Computed values

Zn3BeSe4 [No. 121] by HSE06 => theoretical lowest direct bandgap 3.04 eV
Cd3ZnSe4 [No. 121] by HSE06 => theoretical lowest direct bandgap 1.63 eV, theoretical SOC-corrected band gap 1.49 eV, ρ 5.44 g cm⁻³, E_hull (compound itself excluded from the hull) 6 meV per atom
BeHCl [No. 36] by HSE06+D3 => theoretical lowest direct bandgap 7.08 eV, ρ 1.81 g cm⁻³, E_hull (compound itself excluded from the hull) 2 meV per atom
chalcopyrite MgSnAs2 [No. 122] by HSE06 => theoretical lowest direct bandgap 1.16 eV
Sr14Nb6O29 [No. 1] by HSE06 => theoretical lowest direct bandgap 5.14 eV, theoretical SOC-corrected band gap 5.07 eV, ρ 4.88 g cm⁻³, E_hull (compound itself excluded from the hull) 41 meV per atom
Mg2In3CrS8 [No. 166] by HSE06 => theoretical lowest direct bandgap 2.60 eV
AgCuZnSiTe4 [No. 82] by HSE06 => theoretical lowest direct bandgap 1.64 eV, ρ 5.66 g cm⁻³, E_hull (compound itself excluded from the hull) -14 meV per atom
Mg5Se4S [No. 71] by HSE06 => theoretical lowest direct bandgap 2.69 eV, ρ 3.93 g cm⁻³, E_hull (compound itself excluded from the hull) 21 meV per atom
ZnBe3Se4 [No. 160] by HSE06 => theoretical lowest direct bandgap 3.88 eV, theoretical SOC-corrected band gap 2.92 eV, ρ 4.57 g cm⁻³, E_hull (compound itself excluded from the hull) 39 meV per atom
In2GeTe [I-42d] by r2SCANh => theoretical lowest direct bandgap 0.60 eV, theoretical SOC-corrected band gap 0.43 eV, ρ 5.50 g cm⁻³, E_hull (compound itself excluded from the hull) -15 meV per atom
Sr2LaTa3O11 [No. 71] by HSE06 => theoretical lowest direct bandgap 4.67 eV
Cu2GeSeS2 [No. 44] by HSE06 => theoretical lowest direct bandgap 0.72 eV, theoretical SOC-corrected band gap 0.72 eV
YSc3O6 [No. 11] by HSE06 => theoretical lowest direct bandgap 4.26 eV, theoretical SOC-corrected band gap 4.26 eV
KZnSb [No. 194] by HSE06 => theoretical lowest direct bandgap 1.42 eV
inverse trirutile Mn2TeO6 [No. 136] by HSE06 => theoretical lowest direct bandgap 2.37 eV
K2AuBi [No. 63] by HSE06 => theoretical lowest direct bandgap 1.58 eV
CaAgF4 [No. 140] by HSE06 => theoretical lowest direct bandgap 3.22 eV, theoretical SOC-corrected band gap 3.16 eV
Sr2CoO3 [No. 71] by HSE06 => theoretical lowest direct bandgap 2.79 eV
Na2MgSnTe4 [No. 5] by HSE06 => theoretical lowest direct bandgap 1.95 eV
MnTe (manganese telluride) [No. 216] by r2SCAN => theoretical lowest direct bandgap 2.02 eV [expt.: MnTe (zincblende, F-43m): band gap 3.2 eV (film)]
Fe5O(PO4)3 [No. 11] by r2SCAN+U => theoretical lowest direct bandgap 1.10 eV
Ga2Ge4O11 [P-1] by r2SCAN+rVV10 => theoretical lowest direct bandgap 2.65 eV
Cd3O2S [Cc] by HSE06 => theoretical lowest direct bandgap 1.14 eV
Zr3TiO8 [No. 121] by HSE06 => theoretical lowest direct bandgap 5.26 eV, ρ 5.67 g cm⁻³, E_hull (compound itself excluded from the hull) 34 meV per atom
PbTaF7 [No. 11] by PBE0 => theoretical lowest direct bandgap 7.91 eV, ρ 6.89 g cm⁻³, E_hull (compound itself excluded from the hull) -65 meV per atom
In2GeTe4 [I-4] by HSE06 => theoretical lowest direct bandgap 1.68 eV
Sr2SnO4 (strontium orthostannate) [No. 138] by HSE06 => theoretical lowest direct bandgap 4.57 eV, theoretical SOC-corrected band gap 4.57 eV [expt.: Sr2SnO4 (Cmce): optical gap 4.6 eV (roughly, at an unstated temperature, by optical absorption)]
CdCN2 (cadmium cyanamide) [No. 166] by HSE06 => theoretical lowest direct bandgap 3.75 eV, theoretical SOC-corrected band gap 3.62 eV
Ca5Ga2As6 [No. 55] by HSE06 => theoretical lowest direct bandgap 0.71 eV, theoretical SOC-corrected band gap 0.69 eV
Y3ScO6 [No. 148] by HSE06 => theoretical lowest direct bandgap 6.23 eV, theoretical SOC-corrected band gap 6.21 eV, ρ 4.83 g cm⁻³, E_hull (compound itself excluded from the hull) -5 meV per atom
Bi4Te3Se3 [No. 160] by HSE06 => theoretical lowest direct bandgap 0.68 eV
LiZnSb (lithium zinc antimonide) [No. 186] by HSE06+D3 => theoretical lowest direct bandgap 1.00 eV, theoretical SOC-corrected band gap 0.67 eV, ρ 5.64 g cm⁻³, E_hull (compound itself excluded from the hull) -68 meV per atom [expt.: density 5.222 g/cm³ (GaGeLi type)]